Computed values

Formula  Space group  System  Method  Remark  Result  experiment
CsTlNi2Cr3O12  P2_13, #198  -  r²SCAN+U  -  formation energy -1.65 eV/atom  -
Ti5V2O13  P-1, #2  temperature: 300  r²SCAN+U  without scattering by spins  lattice thermal conductivity in its best direction at 300 K by the Boltzmann equation in r2SCAN+U 4.41 W/(m K); mean lattice thermal conductivity with one isotope of each element at 300 K by the Boltzmann equation in r2SCAN+U 3.82 W/(m K); lattice thermal conductivity along a at 300 K by the Boltzmann equation in r2SCAN+U 3.93 W/(m K); lattice thermal conductivity along b at 300 K by the Boltzmann equation in r2SCAN+U 3.71 W/(m K); lattice thermal conductivity along c at 300 K by the Boltzmann equation in r2SCAN+U 3.64 W/(m K)  -
KBaBi  Pnma, #62  -  optB88-vdW  -  formation energy -0.80 eV/atom  -
OsAs2P2  P2_1/c, #14  temperature: 300  Boltzmann equation in r²SCAN  -  mean lattice thermal conductivity in r2SCAN at 300 K 25.7 W/(m K); lattice thermal conductivity in its worst direction at 300 K by the Boltzmann equation in r2SCAN 23.75 W/(m K); ratio of the best direction's lattice thermal conductivity to the worst's at 300 K by the Boltzmann equation in r2SCAN 1.16; mean width of the phonons, as a share of their frequency, at 300 K by the Boltzmann equation in r2SCAN 0.36 %; share of the lattice thermal conductivity that is tunnelling between modes at 300 K by the Boltzmann equation in r2SCAN 0.28 %  -
Hg2SnS2Br2  P2_1/c, #14  -  r²SCAN+rVV10 with independent particles and HSE06's gap  -  Abbe number 9.9; spread of the onset of absorption between polarisations 0.04 eV; electronic permittivity by independent particles 6.15; limiting solar efficiency of a film 500 nm thick 5.0 %; absorption coefficient at 589 nm 0.00 per μm  -
sulvanite-type Cu3TaTe4  -  temperature: 300  Boltzmann equation in PET-MAD, on a structure that the potential relaxed and DFT didn't  -  share of the lattice thermal conductivity that is tunnelling between modes at 300 K by the Boltzmann equation in a learned potential 1.00 %; share of the heat-carrying phonons' scattering that is by four-phonon collisions at 300 K by the Boltzmann equation in a learned potential 16.0 %; free path beyond which half of the heat is carried at 300 K by the Boltzmann equation in a learned potential 118.6 nm; lattice thermal conductivity along a at 300 K by the Boltzmann equation in a learned potential 5.83 W/(m K); lattice thermal conductivity along b at 300 K by the Boltzmann equation in a learned potential 5.83 W/(m K); lattice thermal conductivity along c at 300 K by the Boltzmann equation in a learned potential 5.83 W/(m K)  -
MgScS2  Fd-3m, #227  -  r²SCAN+rVV10  -  formation energy -1.84 eV/atom  -
AgGaAl  F-43m, #216  spin-orbit: if heavy  r²SCAN with the coupling to phonons  -  Sommerfeld coefficient γ in r2SCAN, with any correction for spin-orbit coupling 3.75 mJ/(mol K²)  -
Li4Cu3Ge2C6  P3, #143  -  r²SCAN  -  density 3.74 g/cm³; cohesive energy 4.83 eV/atom; states at Fermi level 0.16 per eV per atom  -
Cs4CdZnSn2  P4_2/m, #84  -  G0W0 from r²SCAN  -  electrons' onset of fast impact ionisation by G0W0 2.4 eV; holes' onset of fast impact ionisation by G0W0 2.3 eV; lifetime of electrons 15 eV above the conduction bottom by G0W0 0.47 fs; calculated band gap by G0W0, as the ionisation rates use it 1.27 eV  -
CaPtO2  C2/m, #12  -  HSE  -  calculated least direct gap 3.75 eV  -
AgHg2AlTe4  I-42m  -  r²SCAN+rVV10  -  volume 32.5 Å³/atom  -
Nb7V2O10  P4/mmm  -  r²SCAN+U  -  magnetic moment 0.00 μB/atom  -
monoclinic Y2WO6  -  -  HSE  -  volume 12.4 Å³/atom  Y2WO6 (P212121): volume = 13.01 Å³/atom (diffraction)
BeAl10O16  R3m  temperature: 300, grain: 20  HSE  -  lattice thermal conductivity along c at 300 K by the Boltzmann equation in HSE06 16.98 W/(m K)  -
(210)-oriented La3CuAs2Te2 surface  Fdd2, #43  -  r²SCAN  -  surface energy 0.77 J/m2  -
(NF3)(CF4)  R3m, #160  -  BSE on r²SCAN  -  linear dichroism of the N K edge 14.86 Mb; depth of the N K edge's first peak under the conduction band by the Bethe-Salpeter equation 9.7 eV  -
ScTiBe2Ge2  P-3m1, #164  spin-orbit: if heavy  r²SCAN  -  resistivity at 300 K of a square wire 8 nm wide in r2SCAN, with any correction for spin-orbit coupling 33.8 μΩ cm  -
ScAsS  P3m1, #156  -  r²SCAN  -  density 3.76 g/cm³; cohesive energy 4.78 eV/atom; states at Fermi level 0.222 per eV per atom  -
Tl2PbCr2O8  R-3m, #166  -  r²SCAN+rVV10  -  magnetic moment 0.00 μB/atom  -
CdZn3BiSb7  P21  temperature: 600, bands: hse06, carriers: electrons, doping: 19  phonons at Γ and the response to a field (r²SCAN+rVV10)  -  static permittivity, as AMSET was given it 14.4; polar phonon's effective energy 16 meV  -
Mo4P3Te2  R3m, #160  spin-orbit: if heavy  the Boltzmann equation for a metal (r²SCAN, scaled by Ziman's formula, with PBEsol's spin-orbit correction)  -  phonon-limited resistivity at 77 K by Ziman's formula in r2SCAN, with any correction for spin-orbit coupling 2.89 μΩ cm  -
MnSiN2  P41212  -  HSE  -  calculated band gap 3.62 eV  MnSiN2 (Pna21): band gap = 3.5 eV (powder, diffuse reflectance)
PbSn3Se4  P2_1/m, #11  temperature: 300  r²SCAN+rVV10  -  lattice thermal conductivity in its best direction at 300 K by the Boltzmann equation in r2SCAN 1.78 W/(m K); mean lattice thermal conductivity with one isotope of each element at 300 K by the Boltzmann equation in r2SCAN 1.16 W/(m K); share of the heat-carrying phonons' scattering that is by four-phonon collisions at 300 K by the Boltzmann equation in r2SCAN 12.0 %; free path beyond which half of the heat is carried at 300 K by the Boltzmann equation in r2SCAN 13.9 nm; lattice thermal conductivity along a at 300 K by the Boltzmann equation in r2SCAN 0.68 W/(m K); lattice thermal conductivity along b at 300 K by the Boltzmann equation in r2SCAN 1.78 W/(m K)  -
NaMgGeTe3  P-31m, #162  -  r²SCAN  -  volume 30.6 Å³/atom  -
Sb2Te  P-3m1, #164  -  rev-vdW-DF2  -  magnetic moment 0.00 μB/atom  -
MgZnNi3O8  R-3m  -  HSE  -  calculated band gap 2.47 eV  -
K2Li2Ba4Ag4Po3Te9  Pmm2  -  GGA-PBEsol  -  shear modulus 20 GPa; Young's modulus 49 GPa  -
AcTaO4  P2_1/c, #14  -  r²SCAN  -  formation energy -3.50 eV/atom  -
Ti3Pt3GaGeSi  Cm, #8  -  r²SCAN with the coupling to phonons  -  Sommerfeld coefficient γ in r2SCAN 18.78 mJ/(mol K²)  -
MoS2  P-6m2  -  HSE06+D3  -  magnetic moment 0.00 μB/atom  -
Mg2CdZn2Se5  Imm2, #44  -  r²SCAN+rVV10  -  bulk modulus 57 GPa  -